{"formula": "C1 F2 N1 Y3", "sg": "P21/m", "xc": "r²SCAN", "Wulff-shape surface energy Σγ_hkl A_hkl/ΣA_hkl [J m⁻²]": 0.56, "Wulff area fraction of the main facet family [%]": 61, "flatness of the equilibrium crystal shape": 3.53, "elongation of the crystal's equilibrium form": 1.01, "sphericity of the equilibrium crystal shape": 0.66, "E_f of a 5 nm nanoparticle [eV per atom]": -2.371}
{"formula": "Ag2 Cu1 In3 Y3 (11-21) surface", "sg": "P-62m", "xc": "PET-MAD", "E_ads(N2, molecular) (MLIP energies and geometries) [eV]": -0.85}
{"formula": "C1 Cu1 La1 (201) surface", "sg": "C2/m", "xc": "r²SCAN", "surface formation energy [J m⁻²]": 0.90}
{"formula": "P1 Rh1 Th1 (112) surface", "sg": "I41md", "xc": "r²SCAN", "r2SCAN-calculated energy of nondissociative adsorption of CH4 [eV]": -0.21}
{"formula": "Be1 Ru2 Si1", "sg": "Fm-3m", "xc": "r²SCAN", "crystal density [g/cm3]": 8.63, "E_hull (compound itself excluded from the hull) [meV per atom]": -17, "cohesive energy [eV per atom]": 5.83, "DOS(E_F) [per eV per atom]": 0.63}
{"formula": "β-ThCl4", "xc": "HSE", "theoretical smallest valence-to-conduction band separation at the same k-point [eV]": 5.40}
{"formula": "Lu1 Ni4 Sn1 (111) surface", "sg": "F-43m", "case": "non-spin-polarized", "xc": "GGA-PBE", "surface formation energy [J m⁻²]": 1.43}
{"formula": "Dy2 Ni1 Si2", "sg": "Immm", "xc": "r²SCAN", "formation energy per atom [eV per atom]": -0.81}
{"formula": "B3 H10 Na3", "sg": "Pm", "xc": "r²SCAN", "formation energy per atom [eV per atom]": -0.34}
{"formula": "Ba2 Cu1 Pt2", "sg": "Cmce", "xc": "r²SCAN", "theoretical band gap E_g [eV]": 0.00}
{"formula": "Br2 O7 Si4", "sg": "C2", "xc": "r²SCAN", "magnetic moment per atom [μB/atom]": 0.00}
{"formula": "O4 Sn1 Zr1", "sg": "P2/c", "xc": "r²SCAN", "cell volume per atom [Å³/atom]": 12.2}
{"formula": "LiAlSe2", "sg": "Pna21", "case": "start: r²SCAN", "xc": "G0W0 from r2SCAN", "min. E_g^dir (G0W0, r2SCAN start) [eV]": 5.01, "difference between the direct and fundamental band gaps (G0W0 from r2SCAN) [eV]": 0.00, "observed": "band gap 3.6 eV (powder, optical band gap)"}
{"formula": "B1 Ni4 Tm1", "sg": "P6/mmm", "xc": "r²SCAN", "cell volume per atom [Å³/atom]": 11.9, "observed": "volume 12.28 Å³/atom (diffraction)"}
{"formula": "Ag2 Cd1 Cl4", "sg": "Fd-3m", "xc": "r2SCAN+rVV10", "magnetic moment per atom [μB/atom]": 0.00}
{"formula": "Br6 Lu1 Na3", "sg": "C2", "xc": "r2SCAN+rVV10", "formation energy per atom [eV per atom]": -1.90}